DFT results

When Cr3Si-type Nb₃Pt is calculated with PBE, the mean atomic volume is 17.4 Å3/atom. Experimentally, it has a volume of 16.96 Å³/atom (diffraction).
We ran vdW-DF-cx on Al1 B1 N2 in P6̄m2 and found that its mean atomic volume is 12.7 Å3/atom.
When Bi1 Ca2 O6 Ta1 in I4/m (at 10 GPa) is calculated with LDA, the mean atomic volume is 12.8 Å3/atom.
We ran PBEsol on Nb2 O8 V1 W1 in Cmm2 (-1.5% biaxial strain in the (001) plane) and found that its mean atomic volume is 10.9 Å3/atom.
We ran PET-MAD-S 1.6 (machine-learned potential) on Al2 B2 N3 Sb1 in Amm2 and found that its mean atomic volume is 15.0 Å3/atom.
We ran PBE+U on C1 Cr1 Li1 O4 in Pnma and found that its mean atomic volume is 9.7 Å3/atom.
When W2MoS3Se3 in Cm (+1.6% biaxial strain in the (001) plane) is calculated with PET-OMat-S+D3(BJ) (machine-learned potential), the mean atomic volume is 19.3 Å3/atom.
When Hg1 S1 Te1 Zn1 in P3m1 (at 3 GPa) is calculated with PBEsol, the mean atomic volume is 25.1 Å3/atom.
We ran PBE on Fe2 La1 Sm1 Sn4 in Cmcm and found that its mean atomic volume is 23.8 Å3/atom.
When γ-TiCu in P4/nmm is calculated with SevenNet-l3i5 (machine-learned potential), the mean atomic volume is 14.4 Å3/atom. In experiments on TiCu (P4/nmm), the volume is 14.22 Å³/atom (diffraction).
We ran SevenNet-l3i5 (machine-learned potential) on C1 Mo3 N3 Ru1 in P3m1 and found that its mean atomic volume is 10.5 Å3/atom.
When MgSc2S4 in Fd-3m (-3% biaxial strain in the (001) plane) is calculated with PET-OMat-S (machine-learned potential), the mean atomic volume is 21.3 Å3/atom. In the lab, unstrained MgSc2S4 (Fd-3m) shows a volume of 21.43 Å³/atom (diffraction).
When Ga3 In1 Se3 Te1 in P3m1 is calculated with r2SCAN+rVV10, the mean atomic volume is 27.2 Å3/atom.
When O4 Sn1 Te1 in Cmmm (at 15 GPa) is calculated with SevenNet-0 (machine-learned potential), the mean atomic volume is 12.6 Å3/atom.
We ran PBE on Ge5 Si1 Sn4 in Imm2 (+1.5% uniaxial strain along [010]) and found that its mean atomic volume is 28.6 Å3/atom.
We ran PBEsol on WMoO6 in I4/mmm and found that its mean atomic volume is 13.7 Å3/atom.
When Cr1 O6 S1 in I4/mmm (at 7.5 GPa) is calculated with PBEsol (remark: doubtful), the mean atomic volume is 9.7 Å3/atom.
We ran PBEsol on La1 O9 Ta3 in C2/m and found that its mean atomic volume is 14.0 Å3/atom. As measured, La1 O9 Ta3 (Pnma) has a volume of 12.11 Å³/atom (diffraction).
When zinc monoxide in P4₂/mnm is calculated with r2SCAN+D3(BJ), the mean atomic volume is 12.2 Å3/atom. In the lab, ZnO (P63mc) shows a volume of 11.90 Å³/atom (293 K, diffraction).
We ran PET-MAD-S 1.6 (machine-learned potential) on Sb1 Te3 in R3m (at 4 GPa) and found that its mean atomic volume is 29.0 Å3/atom.
We ran revPBE on cubic BaTiO3 in Pm-3m and found that its mean atomic volume is 13.3 Å3/atom. Measurements on BaTiO3 (Pm-3m) find a volume of 12.89 Å³/atom (diffraction).
We ran PBE on Ca1 O2 Ru1 S1 in P4/mmm and found that its mean atomic volume is 15.1 Å3/atom.
When Hf3VO8 in P-4m2 is calculated with PBE, the mean atomic volume is 10.9 Å3/atom.
We ran PBE on Ga1 N2 Sc1 in P3m1 (+3% biaxial strain in the (11-20) plane) and found that its mean atomic volume is 13.7 Å3/atom.
We ran PBE on Bi2 Ge1 S2 Te2 in I4̄m2 and found that its mean atomic volume is 29.0 Å3/atom.
When C1 N4 Ti5 in R3̄m (-3% biaxial strain in the (11-20) plane) is calculated with PET-OMat-S (machine-learned potential), the mean atomic volume is 9.3 Å3/atom.
When 4H-strontium manganese trioxide in P6₃/mmc is calculated with CHGNet 0.3.0 (machine-learned potential) (remark: not the ground state), the mean atomic volume is 12.3 Å3/atom. In the lab, it shows a volume of 11.64 Å³/atom (diffraction).
When N3 Nb1 Zr2 in Immm (-1.2% biaxial strain in the (001) plane) is calculated with PET-MAD-S 1.6 (machine-learned potential), the mean atomic volume is 11.6 Å3/atom.
We ran PBEsol on Au3 In1 Sb1 in P2/m and found that its mean atomic volume is 21.6 Å3/atom.
When ThCr2Si2-type Ni2KSe2 in I4/mmm is calculated with SevenNet-l3i5 (machine-learned potential), the mean atomic volume is 20.4 Å3/atom. Experiment gives it a volume of 20.49 Å³/atom (diffraction).
We ran CHGNet 0.3.0 (machine-learned potential) on Ga1 Hg1 O6 Sn2 in R3 (+1% biaxial strain in the (0001) plane) and found that its mean atomic volume is 12.9 Å3/atom.
We ran PET-OMAD-S (machine-learned potential) on C1 Hf6 N3 in Pm (-0.75% biaxial strain in the (100) plane) and found that its mean atomic volume is 13.6 Å3/atom.